When Pt5Co2Sn (I4/mmm) is calculated with GGA-PBEsol (remark: without LO-TO splitting), the highest Γ-point phonon frequency is 251 cm^-1.
We ran HISS on SrCuO2 (Cmcm) (+2% uniaxial strain along [010], other dimensions held) and found that its total magnetic moment per atom is 0.25 μ_B/atom.
We ran HSE06 hybrid DFT on CoPt2Ni8 (C2/m) (+0.5% biaxial strain in the (010) plane) and found that its calculated band gap is 0.00 eV.
When Fe2PtMn2Ni2 (C2/m) is calculated with GGA-PBEsol, the ΔE<sub>f</sub> is 0.02 eV/atom.
When In<sub>2</sub>Co<sub>2</sub>Pd<sub>3</sub> (C2/m) is calculated with r2SCAN meta-GGA, the D(E) averaged from about 0.2 eV below to about 0.2 eV above E<sub>F</sub> is 0.489 states/eV per atom, the near-E<sub>F</sub> spin polarization is -34.81 % and the highest spin magnetic moment among all atomic sites is 1.914 μ_B.
We ran PET-MAD-S 1.6 (machine-learned potential) on Nb4WMo3 (I4/mmm) (I4/mmm order with 50% unlike pairs) and found that its ΔE<sub>f</sub> is -0.07 eV/atom.
When PdTa (P4/nmm) (uniaxial strain ∥ [100]: +2%) is calculated with DFT-LDA, the D(E) averaged from about 0.2 eV below to about 0.2 eV above E<sub>F</sub> is 0.596 states/eV per atom, the average band velocity magnitude at E<sub>F</sub> is 4.229 10⁵ m/s, the E<sub>strained</sub> − E<sub>unstrained</sub> is 2.092 meV per atom and the σ<sub>uniaxial</sub> (tensile > 0) is 1.764 GPa.
We ran N12-SX on AgHg2GaS4 (I-42m) and found that its calculated band gap is 1.16 eV.
When C<sub>10</sub>H<sub>10</sub>Cl<sub>4</sub>N<sub>2</sub>Pt (C2/m) (3 GPa) is calculated with HISS, the calculated band gap is 2.63 eV.
When GaAuCl<sub>4</sub> (I-4) is calculated with PBEsol+U, the cell volume per atom is 27.2 A^3/atom.
When SnHgAs<sub>2</sub> (Fdd2) is calculated with WC, the calculated band gap is 0.00 eV.
When V<sub>3</sub>NbSe<sub>6</sub>Te<sub>2</sub> (P3m1) is calculated with rev-vdW-DF2, the ΔE<sub>f</sub> is -0.64 eV/atom.
We ran r²SCANh on Mg<sub>7</sub>CdS<sub>6</sub>Se<sub>2</sub> (P3m1) and found that its calculated band gap is 3.55 eV.
We ran DFT-LDA on UNI (P4/nmm) and found that its highest spin magnetic moment among all atomic sites is 1.785 μ_B.
When GaCo<sub>2</sub>YCa (Imm2) is calculated with MS1, the D(E) averaged from about 0.2 eV below to about 0.2 eV above E<sub>F</sub> is 0.700 states/eV per atom.
We ran GGA-PBEsol on Co<sub>7</sub>Rh (Fm-3m) and found that its elastic stiffness coefficient c<sub>44</sub> is 162.8 GPa, its highest spin magnetic moment among all atomic sites is 1.782 μ_B, its magnetocrystalline anisotropy energy E<sub>MCA</sub> (positive favors an easy axis) is 0.000 meV per atom, its magnetocrystalline anisotropy energy density (positive for an easy axis) is 0.000 MJ/m³, its orbital moment m<sub>orb</sub> of the most strongly magnetic element is 0.073 μ_B and its VRH Poisson's ratio is 0.289.
When MnNi5Cu6 (Immm) is calculated with GGA-PBEsol (remark: without LO-TO splitting), the highest Γ-point phonon frequency is 287 cm^-1.
We ran r²SCAN+D3(BJ) on Bi<sub>2</sub>SrO<sub>4</sub> (C2/m) (3 GPa) (remark: doubtful) and found that its orientationally averaged effective hole mass (harmonic average) is 1.436 m_0.
When In4GaB2As7 (Imm2) is calculated with MACE-MPA-0 (machine-learned potential), the incompressibility is 59 GPa.
When In<sub>2</sub>Rh (Fm-3m) is calculated with GGA-PBEsol, the incompressibility is 109 GPa.
We ran HSE06 hybrid DFT on Ni<sub>7</sub>PtCoFe<sub>3</sub> (Pmmm) and found that its cell volume per atom is 11.7 A^3/atom.
When Zr<sub>3</sub>HfBe<sub>8</sub> (Fmmm) is calculated with PBEsol+SOC, the ΔE<sub>f</sub> is -0.16 eV/atom.
We ran vdW-DF3-opt2 on WTa<sub>2</sub>S<sub>4</sub>Se<sub>2</sub> (P3m1) and found that its D(E) averaged from about 0.2 eV below to about 0.2 eV above E<sub>F</sub> is 0.601 states/eV per atom.
We ran HSE06@PBE on NaMgSb (P4/nmm) and found that its calculated band gap is 1.57 eV.
We ran r2SCAN meta-GGA on SnAu<sub>6</sub>Pd (I4/mmm) and found that its D(E) averaged from about 0.2 eV below to about 0.2 eV above E<sub>F</sub> is 0.250 states/eV per atom.
We ran SevenNet-l3i5+D3(BJ) (machine-learned potential) on ZnLi<sub>2</sub>GeS<sub>4</sub> (Ama2) and found that its cell volume per atom is 19.4 A^3/atom. Experiment gives ZnLi2GeS4 (Pc) a volume of 19.84 Å³/atom (296 K, diffraction).
We ran revTPSS on A15 trimolybdenum silicide (Pm-3n) (ε<sub>biax</sub> = +3% in the (001) plane) and found that its cell volume per atom is 15.2 A^3/atom. Measurements on unstrained Mo3Si (Pm-3n) find a volume of 14.61 Å³/atom (diffraction).
When La4PtSeS2 (Cmmm) is calculated with HSE06 hybrid DFT, the D(E) averaged from about 0.4 eV below to about 0.4 eV above E<sub>F</sub> is 0.504 states/eV per atom.
We ran r2SCAN meta-GGA on BaCuOH (P4/nmm) and found that its ΔE<sub>f</sub> is -1.24 eV/atom.
We ran r2SCAN meta-GGA on Rh<sub>2</sub>TaMg (Fm-3m) and found that its ΔE<sub>f</sub> is -0.61 eV/atom.
When NiIr<sub>8</sub>MoTa<sub>2</sub> (P3m1) is calculated with PET-OMat-S (machine-learned potential) (remark: without LO-TO splitting), the highest Γ-point phonon frequency is 362 cm^-1.
We ran GGA-PBEsol on LaIn2BiSe4 (P2/m) (-2.4% biaxial strain in the (010) plane) and found that its E<sub>strained</sub> − E<sub>unstrained</sub> is 7.153 meV per atom and its mean in-plane stress σ<sub>∥</sub> (positive = tensile) is -1.780 GPa.